Computed values

Measurements on unstrained MoTe2 (P63/mmc) find a smallest direct gap of 1.06 eV (spectroscopic ellipsometry). We ran GW (G0W0 from PBEsol) on hexagonal MoTe2 ([1-100], [0001] shear strain component = +1.5%) and found that its theoretical smallest direct gap is 1.275 eV. When Be1 S3 Zn2 (space group Imm2) is calculated with WC, the theoretical smallest direct gap is 2.854 eV. When Al1 Ga1 S2 Se1 (space group Cm) is calculated with DD-PBE0, the theoretical smallest direct gap is 3.237 eV. When Mg1 Pb4 S5 (space group R-3m) (lattice parameters set to Pb4CdS5 values) is calculated with GGA-PBEsol, the theoretical smallest direct gap is 0.414 eV. When As4 Ga1 In4 Sb1 (space group I-4m2) (+0.75% equibiaxial strain in (001)) is calculated with HSE, the theoretical smallest direct gap is 0.204 eV, the energy relative to the unstrained cell is 0.818 meV/atom and the mean in-plane stress, positive in tension is 0.609 GPa. When Ca1 Cd1 O6 Sn2 (space group Imm2) is calculated with HSEsol+SOC, the theoretical smallest direct gap is 3.160 eV. When Br4 In1 K1 Rb2 (space group P2/m) (under uniaxial strain of -1% in the [001] direction) is calculated with HSE, the theoretical smallest direct gap is 3.976 eV. We ran r²SCAN on AlPTe3Se (space group P1) and found that its theoretical smallest direct gap is 0.853 eV. When 3R-MoS2 (space group R3m) (under uniaxial strain of +3% in the [11-20] direction) is calculated with B3LYP, the theoretical smallest direct gap is 2.493 eV. In the lab, unstrained As2Te3 (C2/m) shows a band gap of 1.0 eV (298 K). When beta-As2Te3 (space group R-3m) (-4.5% uniaxial strain along [0001]) is calculated with HISS, the theoretical smallest direct gap is 0.369 eV. We ran r²SCANh on Al2AsSb (space group P-4m2) (-2.4% biaxial strain in the (001) plane) and found that its theoretical smallest direct gap is 1.523 eV, its energy relative to the unstrained cell is 10.50 meV/atom and its mean in-plane stress, positive in tension is -2.739 GPa. In experiments on Ge1 S1 (Pnma), the smallest direct gap is 1.7 eV (single crystal, 20 K, photoreflectance). We ran LDA on Ge1 S1 (space group Cmc2_1) and found that its theoretical smallest direct gap is 0.860 eV.